Crystal & Symmetry & Case & Functional & Remark & Result & experiment \\
\hline
β-barium orthotitanate & - & - & SevenNet-0 (machine-learned potential) & - & E$_f$ -3.07 eV atom⁻¹ & formation enthalpy -2243 kJ/mol \\
SrCaPt & F$\bar{4}$3m, no. 216 & neutral strontium-on-calcium antisite (SrCa), relative to the pure elements, supercell of 48 atoms & DFT (PBEsol) & - & formation energy E$_f$ 0.07 eV & - \\
GeSi11 & C222 & neutral Si vacancy (site 1 of 5), 24-atom cell, Ge-rich & vdW-DF-cx & doubtful: it includes the strain energy of another functional's geometry & formation energy E$_f$ 3.38 eV & - \\
Ca2AlCrF10 & P-1 & - & DFT (PBEsol) & doubtful & electron effective mass 6.58 m_e & - \\
ordered Ba$_{0.5}$Sr$_{0.5}$MnF$_6$ & R$\bar{3}$m, no. 166 & - & DFT-LDA & - & magnetic moment per atom 0.38 μB/atom & - \\
Rh5Ni4 & I4/mmm & (001) surface, 3.6 Å film & hybrid DFT (HSE06) & doubtful: it includes the strain energy of another functional's geometry & surface energy 1.94 J/m^2 & - \\
(010) BaMg$_2$S$_3$ surface & Immm, no. 71 & thickness t = 10.3 Å & hybrid DFT (HSE06) & - & E$_{vac}$ − E$_{VBM}$ 5.53 eV & - \\
Sc$_2$Ti$_2$BiSb & I4mm, no. 107 & neutral antimony-on-titanium antisite (SbTi), cell size N$_{atoms}$ = 30 & MS-B86bl & - & density of states within about 0.4 eV of the Fermi energy 0.945 states/eV per atom & - \\